First-principles data

LaAlO$_{3}$ in Cmcm / r²SCAN / energy above hull: 50 meV/atom / cohesive energy: 6.78 eV/atom / density: 4.80 g/cm³ [observed: LaAlO3 (pseudocubic perovskite, R-3c): density = 6.51 g/cm³ (single crystal, 298 K)]
ZrCo$_{2}$ in P6$_{3}$/mmc / r²SCAN / formation energy: -0.20 eV/atom [observed: ZrCo2 (Fd-3m): formation enthalpy = -107 kJ/mol (298 K, direct synthesis calorimetry)]
GdMn$_{3}$V$_{4}$O$_{12}$ in R$\bar{3}$ / r²SCAN+U / hole mass (in the ab plane): 9.2 m_e / hole mass (along c): 6.3 m_e
Cu$_{2}$VSe$_{4}$ in P$\bar{4}$2m / r²SCAN+rVV10 / field gradient Vzz (Cu): -1.10 ×10²¹ V/m² / field gradient's asymmetry (Cu): 0.28 / quadrupole coupling size (Cu): 5.87 MHz / highest NQR line (Cu): 2.97 MHz / field gradient Vzz (V): -0.66 ×10²¹ V/m² / field gradient's asymmetry (V): 0.00